| Formula | Space group | System | Theory | Remark | Result | observed |
|---|---|---|---|---|---|---|
| Y6TaNbO14 | C2/m, #12 | - | DD-PBE0 | - | calculated maximum gap around the Fermi energy 5.281 eV; calculated energy separation between the highest filled and lowest empty states 5.281 eV | - |
| Y6RuGa2 | P31m, #157 | neutral Ru-on-Ga antisite defect, 27-atom cell, μi = μi(pure element) | r²SCAN | - | E_form 1.14 eV | - |
| In2AlNAs2 | P3m1, #156 | (11-20) surface, film 5.9 angstroms in thickness | HSE06 | - | CBM depth below vacuum 4.31 eV | - |
| Sc4In2AlN7 | Cm | neutral In vacancy (site 2 of 2), 42-atom cell | LDA | doubtful: the moment doesn't fit the electron count, so bands are partly filled on this k-mesh | total spin magnetic moment of the cell 1.244 μ_B; maximum site-projected spin moment 0.238 μ_B | - |
| FeGa3 | P4_2/mnm, #136 | substitutional Nb impurity at the Fe site, substitution level 1/8 | BEEF-vdW | doubtful: the moment doesn't fit the electron count, so bands are partly filled on this k-mesh | calculated energy separation between the highest filled and lowest empty states 0.000 eV | - |
| RuPtNi3Al3 | Amm2 | - | SOGGA | - | volume per atom 12.3 Å3/atom | - |
| RbBrF6 | R-3m, #166 | - | PBEsol | - | hole effective mass (harmonic mean over directions) 4.426 m_e | - |
| RbK2Cu3As2 | R-3m, #166 | neutral vacancy on the K sublattice, 32-atom host supercell | r²SCAN | - | mean outward relaxation of the nearest neighbours around the defect -0.075 Å; largest atomic shift in the host crystal 0.408 Å | - |
| Rb2Pt3S4 | Fmmm, #69 | neutral interstitial S, 36-atom cell, μi = μi(pure element) | r²SCAN+D3(BJ) | - | E_form 0.47 eV | - |
| Sr3MnN3 | P6_3/m, #176 | (0001) surface, film 7.8 angstroms in thickness | PBEsol | - | surface energy σ 0.67 J/m^2 | - |
| Cu3AsSe4 | I-42m, #121 | substitutional Sb impurity at the Cu site (site 2 of 2), substitution level 1/12 | optPBE-vdW | - | DOS within ~0.4 eV of EF 0.527 states/eV per atom | - |
| SrPtAuSn2 | P4/nmm, #129 | (1 0 0) surface, film 7.0 angstroms in thickness | HSE06 | doubtful: the cell's symmetry or starting geometry may have kept it from a lower structure | WF 3.87 eV | - |
| Y4Au3Zn | P4/mmm, #123 | (1 1 0) surface, film 5.0 angstroms in thickness | r²SCAN+SOC | - | DOS within ~0.2 eV of EF 0.862 states/eV per atom | - |
| LaAgOSe | P4/nmm, #129 | (1 0 1) surface, film 11.2 angstroms in thickness | HSE06 | - | CBM depth below vacuum 1.54 eV | - |
| GdGa2 | P6/mmm | - | r²SCAN | - | net magnetic moment μ 2.43 μB/atom | - |
| Al6BP7 | R3m, #160 | neutral vacancy on the P sublattice (site 6 of 7), 42-atom host supercell | r²SCAN | doubtful | maximum site-projected spin moment 0.332 μ_B | - |
| Sc6RuP2 | P-62m, #189 | (10-10) surface, film 12.4 angstroms in thickness | PBEsol | - | DOS within ~0.2 eV of EF 1.048 states/eV per atom | - |
| MgY5Sc4 | P4/mmm, #123 | (1 1 0) surface, film 9.7 angstroms in thickness | r²SCAN | - | WF 2.89 eV | - |
| NaInSeTe | Cc | Bi substituting for Te, 1 in 8 | SevenNet-0 (machine-learned potential) | - | ΔE_sub 1.22 eV | - |
| Sb2Se2Te | R3m, #160 | substitutional As impurity at the Sb site (next to 3 Se and 3 Te), substitution level 1/14 | rVV10 | - | calculated maximum gap around the Fermi energy 0.233 eV; calculated energy separation between the highest filled and lowest empty states 0.233 eV | - |
| MgNd2Ni2 | P4/mbm, #127 | (1 0 0) surface, film 3.7 angstroms in thickness | r²SCAN | - | DOS within ~0.2 eV of EF 1.317 states/eV per atom; spin polarisation near the Fermi level 52.73 % | - |
| NbFe4Rh | F-43m, #216 | substitutional Hf impurity at the Nb site, substitution level 1/4 | r²SCAN | doubtful | ΔE_sub -0.76 eV | - |
| Pb3Ti2SnO9 | Pmm2, #25 | neutral Pb-on-Ti antisite defect, 30-atom cell, μi = μi(pure element) | PBEsol | - | E_form 7.69 eV | - |
| Ti4Mo3 | C2/m, #12 | (0 0 1) surface, film 10.4 angstroms in thickness | r²SCAN | - | DOS within ~0.2 eV of EF 1.086 states/eV per atom | - |
| chalcopyrite MgSiP2 | - | substitutional Sc impurity at the Mg site, substitution level 1/16 | DD-r²SCANH | doubtful: the k-mesh, or the interpolation on it, may be too coarse | calculated maximum gap around the Fermi energy 1.723 eV; maximum site-projected spin moment 0.036 μ_B | undoped MgSiP2 (I-42d): band gap 2.2 eV |
| TaCrGe | P-62m | (10-10) surface, 17.4 Å film | r²SCAN | - | DOS within ~0.2 eV of EF 0.603 states/eV per atom; spin polarisation near the Fermi level 24.06 %; maximum site-projected spin moment 3.235 μ_B | - |
| La2Pd2In | P4/mbm, #127 | - | r²SCAN+SOC | - | calculated band-gap energy 0.00 eV | - |
| Ag6GeSO8 | I4_1/amd, #141 | - | r²SCAN | - | a 6.977 Å; cell length c 18.29 Å; crystal density 6.564 g/cm³; average nearest-neighbor distance 1.861 Å; avg. distance from Ge to its 4 NNs 1.767 Å | a = 7.149, c = 18.063 Å (diffraction) |
| CsCl-type TmCd | Pm-3m | - | PBEsol | - | DOS within ~0.2 eV of EF 4.410 states/eV per atom; average vF 0.867 10⁵ m/s; spin polarisation near the Fermi level -86.46 %; maximum site-projected spin moment 1.287 μ_B | - |
| gamma-MoC | - | substitutional Sn impurity at the Mo site, substitution level 1/18 | r²SCAN | - | DOS within ~0.4 eV of EF 0.277 states/eV per atom | - |
| Mg2Cd3Te5 | Cm, #8 | substitutional vanadium impurity at the Cd site (site 1 of 2), substitution level 1/9 | HSE06 | - | calculated maximum gap around the Fermi energy 1.677 eV; calculated energy separation between the highest filled and lowest empty states 1.677 eV; total spin magnetic moment of the cell 3 μ_B; maximum site-projected spin moment 2.733 μ_B | Cd0.6Mg0.4Te (alloy, F-43m): band gap 2.35 eV (film, 5 K) |
| ScZrN2 | P4/mmm, #123 | (1 1 0) surface, film 11.3 angstroms in thickness | r²SCAN | - | WF 2.00 eV | - |